Simulation summary

With WC, we obtain for gamma-FeSi₂ ((001) in-plane biaxial strain of +3.6%) a volume of 13.2 Å³/atom. Measurements on unstrained FeSi2 (P4/mmm) find a volume of 12.47 Å³/atom (diffraction). With r2SCAN+D3(BJ), we obtain for CS₂ (R3̄c) (pressurized to 4 GPa) a volume of 20.0 Å³/atom. With SCAN+rVV10, we obtain for Ba₃Be₃As₂PH₃ (R3) a volume of 17.9 Å³/atom. With r2SCAN, we obtain for TaPt₂ (Immm) a volume of 15.8 Å³/atom. Experiment gives TaPt2 (Cmcm) a volume of 15.90 Å³/atom (diffraction). With PBEsol, we obtain for In₂GaAs₃ (Cmc2₁) a volume of 26.3 Å³/atom. With r2SCAN, we obtain for K₅RbOTe₂ (I4mm) a volume of 34.5 Å³/atom. Calculations on HfTiPd (P4/nmm) with MACE-MPA-0 (machine-learned potential) yield a volume of 17.8 Å³/atom. Calculations on SiTe2F5 (C2/m) with LDA yield a volume of 16.1 Å³/atom. With MACE-MPA-0 (machine-learned potential), we obtain for Au₂CrO₂ (P3̄m1) a volume of 13.7 Å³/atom. Calculations on V₂RhC (P6₃/mmc) with r2SCAN yield a volume of 11.4 Å³/atom. With PBEsol, we obtain for B2 RhAl (uniaxially strained by -1% along [110]) a volume of 13.1 Å³/atom. With PBEsol, we obtain for TaTi₃CN₃ (P6̄m2) a volume of 11.5 Å³/atom. With PET-OMAD-S+D3(BJ) (machine-learned potential), we obtain for Ag₄TiSe₄ (I4̄2m) a volume of 22.8 Å³/atom. With HSE06, we obtain for NbTi2C2 (R-3m) a volume of 12.3 Å³/atom. Calculations on B₅P₂As₂Sb (R3m) with GFN1-xTB (tight binding) yield a volume of 13.3 Å³/atom. Calculations on Pt₄Si₃Ge (Pm) (uniaxially strained by -3% along [001]) with r2SCAN+rVV10 yield a volume of 15.1 Å³/atom.